DFT results

Task: estimate the r2SCAN+U result for TaFeAcSrO6 [#2].
Answer: maximum local magnetic moment 3.45 Bohr magnetons, μ_0M_s 0.00 T and energy gain of the FM state over the most stable alternative spin configuration -5 meV per magnetic atom

Q: What does DD-RSH-CAM give for potassium oxide [#12]?
A: The computed DD-RSH-CAM minimum direct gap minus fundamental gap is 0.27 eV.

Q: What does r2SCAN give for Sn2Ge [R-3m]?
A: The atomic volume is 24.5 A^3/atom.

Task: estimate the r2SCAN result for Ta2YLaO8 [#5].
Answer: atomic volume 13.0 A^3/atom

Q: What does r2SCAN+rVV10 give for vanadium monotelluride [#166]?
A: The formation energy is -0.59 eV/atom.

Task: estimate the r2SCAN result for scandium(III) telluride [#167].
Answer: atomic volume 30.5 A^3/atom
When Sc2Te3 (Fddd) is measured, the volume is 29.41 Å³/atom (298 K, diffraction).

Q: What does r2SCAN+U give for SrErCuFeO5 [P4mm]?
A: The compression modulus is 132 GPa.

Task: estimate the PBEsol result for Co2VLi [#225].
Answer: net spin moment 0.00 μB per atom

Q: What does r2SCAN+U give for VMn2O6 [#136]?
A: The net spin moment is 0.78 μB per atom.

Q: What does HSE06 give for chromium nitride [#194]?
A: The computed bandgap is 2.46 eV.

Q: What does AFQMC on cohesion (against r2SCAN) give for Ruddlesden-Popper strontium orthotitanate?
A: The AFQMC correction to the cohesive energy is -0.16 eV/atom.

Q: What does r2SCAN give for Sr2ZnI6 [Pc]?
A: The atomic volume is 41.3 A^3/atom.

Task: estimate the HSE06 result for CuBSeS [#24].
Answer: computed bandgap 2.59 eV

Q: What does PBE0 give for LiSi2N3 [Cmc21]?
A: The computed min. direct gap is 7.75 eV, the mass per unit volume is 3.02 g/cc and the energy relative to competing phases is -106 meV atom⁻¹.

Task: estimate the r2SCAN+DMFT at 600 K with a fixed double counting result for Mn6Nb6Ge4BSb [#189] (double counting: fixed, bands: r2scan, kelvin: 600).
Answer: percentage of magnetic-ion-derived states at the poorer edge of the DMFT gap Eg, reported as 0 if Eg is zero or set by a wide band 0.00 %

Q: What does r2SCAN+rVV10 give for AlSnTaO6 [P321]?
A: The atomic volume is 10.7 A^3/atom.